Simulation summary

optB88-vdW gives tetragonal HfCrAg in P4/nmm a formation enthalpy of -0.01 eV/atom.
r2SCAN meta-GGA gives trigonal TiTa₂WN₄ in P3m1 a formation enthalpy of -1.19 eV/atom.
rVV10 predicts that LiH2I in P21/m has a conduction-band effective mass of 0.57 m0.
PET-OMAD-S (machine-learned potential) gives Al2B3N5 in Imm2 a shear modulus (VRH average) of 190.4 GPa, an E_VRH of 465.4 GPa, a ν (Hill average) of 0.222, a theoretical Vickers hardness (H_v, empirical model) of 28.75 GPa, a longitudinal wave velocity of the polycrystalline aggregate of 12.45 km/s and a polycrystalline transverse sound velocity of 7.445 km/s.
SOGGA11 predicts that tetragonal HfTiRh₂As₂ in P-4m2 has a highest Γ-point phonon frequency of the simulation cell of 268.3 cm-1 and an alloy formation enthalpy from the F-43m parent compounds TiRhAs and HfRhAs of 8.321 meV atom⁻¹.
HSE06 hybrid DFT gives orthorhombic W₂Mo in Cmmm a calculated VBM–CBM gap of 0.00 eV.
HSE06 hybrid DFT predicts that NbCuAg in P63/mmc has a calculated VBM–CBM gap of 0.00 eV.
r2SCAN+SOC predicts that Co in R-3m has a density of electronic states g(E) within roughly 0.2 eV on either side of the Fermi level of 0.815 states/eV per atom, a largest atomic spin magnetic moment of 1.843 μ_B and a maximum on-site orbital magnetic moment (absolute value) of 0.076 μ_B. In the lab, Co (phase not stated) shows an ordered moment of 1.71 μB (for Co, net of 3d and 4s parts, neutron diffraction).
LC-ωPBE predicts that monoclinic NaS in C2/m has a calculated VBM–CBM gap of 7.90 eV.
PET-OMat-S (machine-learned potential) predicts that orthorhombic WRuCoCu in Pmmm has an average volume per atom of 13.0 Å³ per atom.
SevenNet-0 (machine-learned potential) predicts that CaGd2InS in P4/mmm (remark: not the ground state) has a B_0 of 65 GPa.
PET-OMAD-S+D3(BJ) (machine-learned potential) predicts that rhombohedral Ga₅Al₂P₃Sb₄ in R3m (P = 3 GPa) has a frequency of the lowest Γ-point optical mode (negative values denote imaginary frequencies) of 24.84 cm-1.
r2SCAN-L gives PdNiO2 in R-3m (+1% biaxial strain in the (0001) plane) an average volume per atom of 10.9 Å³ per atom.
PET-OMat-S (machine-learned potential) gives cubic CoNi₃Mn₄ in Im-3m a formation enthalpy of -0.07 eV/atom.
r2SCAN meta-GGA gives B4P2AsSb in P3m1 a calculated minimum direct energy gap of 1.524 eV.
HSE06 hybrid DFT gives tetragonal CuPt₄ in I4/m a calculated VBM–CBM gap of 0.00 eV.
SevenNet-l3i5 (machine-learned potential) predicts that monoclinic PdAu₄Sn in C2/m ((010) plane strained biaxially by +0.75%) (remark: without LO-TO splitting) has a highest Γ-point phonon frequency of 122 cm-1.
EAM (force field) predicts that Ta3Au in Cmmm (remark: doubtful: it relaxed to a cell whose proportions differ from the given one's by over 8%) has an average volume per atom of 18.2 Å³ per atom. Measurements on Ta3Au (Pm-3n) find a volume of 17.78 Å³/atom (diffraction).
HSE06 hybrid DFT gives tetragonal Sr₄ZnAu in P4/mmm an average volume per atom of 40.4 Å³ per atom.
DFT (PBEsol) predicts that MgPt2In in P4/mmm has a second-order elastic constant C13 of 133.6 GPa, a second-order elastic constant C33 of 221.4 GPa, a second-order elastic constant C44 of 75.00 GPa, an intraband plasma frequency ω_p (isotropic average) of 7.050 eV, an in-plane Drude plasma frequency of 5.878 eV and a Drude plasma energy ħω_p along the c axis of 8.944 eV.
mBJ predicts that rhombohedral CdGaSbS in R3m has a hole effective mass (harmonic mean over directions) of 0.193 m0.
HSE06 hybrid DFT gives ilmenite-type CaPbO3 in R-3 a conduction-band effective mass of 0.38 m0.
rMS-RPBEl gives Y2PBi in P4/nmm a calculated VBM–CBM gap of 0.00 eV.
PET-OMAD-S+D3(BJ) (machine-learned potential) predicts that cubic Mg₄Se₃S in Pm-3m has an alloy formation enthalpy from the Fm-3m parent compounds MgS and MgSe of 16.06 meV atom⁻¹.